Calculated properties

When Cu3GaLa2 (Fmmm) is calculated with vdW-DF2, the electronic density of states near the Fermi level (within about 0.4 eV) is 0.858 states/eV per atom.

We ran r2SCAN on Mn4Nb5Ru (P4/mmm) and found that its average volume per atom is 15 A^3/atom.

When HfN4Ti3Zr8 (C2/m) is calculated with r2SCAN, the computed energy band gap is 0.0 eV.

When neutral Va_{B} in BaB6 (barium hexaboride) (Pm-3m) (supercell size: 28 atoms, chemical potential limit: B-rich) is calculated with PBEsol, the formation enthalpy is 4.6 eV.

We ran PBEsol on the (101) surface of PdFeOTe (P4/nmm) (10.5 Å film) (remark: doubtful: the cells may differ in a second way, such as a distortion that only some of them made, so their differences needn't come from the stated change) and found that its average nearest-neighbour interatomic distance is 2.278 Å.

We ran HSE06 on a (1 0 0) slab of Na2Se4SiZn (I-4) (16.6 Å thick) and found that its computed energy band gap is 3.2 eV.

We ran MACE-MPA-0 (machine-learned potential) on a (1 0 1) slab of Ag4RuY5 (P4/mmm) (10.3 Å thick) and found that its surface energy γ is 1.1 J/m².

When a (11-20) slab of C2GeHf4Si (P-6m2) (4.9 Å thick) is calculated with r2SCAN, the electronic density of states near the Fermi level (within about 0.2 eV) is 0.685 states/eV per atom.

When a (110)-oriented film of Au2MgSc (ca. 9 Å thick, outermost gold exchanged for copper) is calculated with LDA, the computed energy band gap is 0.0 eV.

When a (1 0 0) slab of Mo2Ta3W (Cmmm) (9.2 Å thick) is calculated with r²SCAN+SOC, the surface energy γ is 2.8 J/m².

We ran HSE06 on As2Au5Ba2Sb (P-4m2) (remark: doubtful) and found that its electronic density of states near the Fermi level (within about 0.4 eV) is 0.278 states/eV per atom.

We ran r2SCAN on CaO6Sr2Ta (C2/m) and found that its average volume per atom is 14 A^3/atom.

When InGaAlAs3 (P3m1) is calculated with M06-2X, the computed maximum gap around the Fermi energy is 3.602 eV and the computed energy gap between occupied and unoccupied states is 3.602 eV.

When Si_{C} (next to 3 Ta and 3 V) in C2HfTaV (R3m) (sublattice concentration 1/14) is calculated with HSE06 (remark: doubtful: it includes the strain energy of another functional's geometry), the substitutional energy is 3.0 eV.

When CaMg5Sn6 (C2/m) is calculated with PBEsol, the E_f is -0.3 eV/atom.

We ran WC on Sb_{In} in TlSe-type GaInTe2 (sublattice concentration 1/8) (remark: doubtful: the cell's symmetry or starting geometry may have kept it from a lower structure) and found that its substitutional energy is 1.3 eV.

We ran WC on a (0 1 0) slab of Ag2Ga9Mg3 (C2/m) (9.6 Å thick) (remark: doubtful) and found that its electronic density of states near the Fermi level (within about 0.2 eV) is 0.402 states/eV per atom.

We ran PBEsol on neutral Hf_{Cu} (13-fold site) in Cu3Hf5 (P4/mmm) (supercell size: 32 atoms, chemical potential limit: Hf-rich) and found that its formation enthalpy is 1.1 eV.

We ran HSE06 on AuGaN2Zr4 (P-6m2) and found that its electronic density of states near the Fermi level (within about 0.2 eV) is 0.314 states/eV per atom.

When Fe_{Mo} (next to 2 S and 4 Se) in a sheet of Mo3NbS4Se4 (doped with 16.7% iron) is calculated with PBEsol, the work function φ is 5.3 eV.

We ran LDA on Cd4SeTe4Zn (Cm) and found that its computed smallest valence-to-conduction band gap at the same k-point is 0.386 eV.

When CeO6Ti2 (P-31m) is calculated with r²SCAN+rVV10, the average volume per atom is 12 A^3/atom. In experiments on CeO6Ti2 (C2/c), the volume is 12.28 Å³/atom (diffraction).

When TaFe4Au (F-43m) is calculated with r2SCAN, the electronic density of states near the Fermi level (within about 0.4 eV) is 0.711 states/eV per atom, the spin polarisation of the electronic states near the Fermi level is -37.04 % and the largest local magnetic moment (spin contribution) is 2.564 μ_B.

We ran HSE06 on Mg substituting for Hg in RhHg2 (P4/mmm) (1 in 16) and found that its substitutional energy is -0.8 eV.